{"formula": "Ba12CoHf10TaO36", "sg": "R3m", "xc": "hybrid DFT (HSE06)", "theoretical least direct gap [eV]": 4.49, "theoretical band gap with spin-orbit coupling [eV]": 4.41}
{"formula": "NaCuF2", "sg": "R-3m", "xc": "r2SCAN+U", "theoretical least direct gap [eV]": 3.70}
{"formula": "Ba2BiAlO6", "sg": "R-3m", "xc": "DFT (r2SCAN)", "theoretical least direct gap [eV]": 1.49}
{"formula": "Gd2O3", "sg": "R-3c", "xc": "hybrid DFT (HSE06)", "theoretical least direct gap [eV]": 5.81, "theoretical band gap with spin-orbit coupling [eV]": 5.52, "observed": "Gd2O3 (C2/m): optical gap 5.1 eV (roughly, at an unstated temperature, by electron energy-loss spectroscopy, on a thinned polycrystal); Gd2O3 (bixbyite, Ia-3): band gap 5.3 eV"}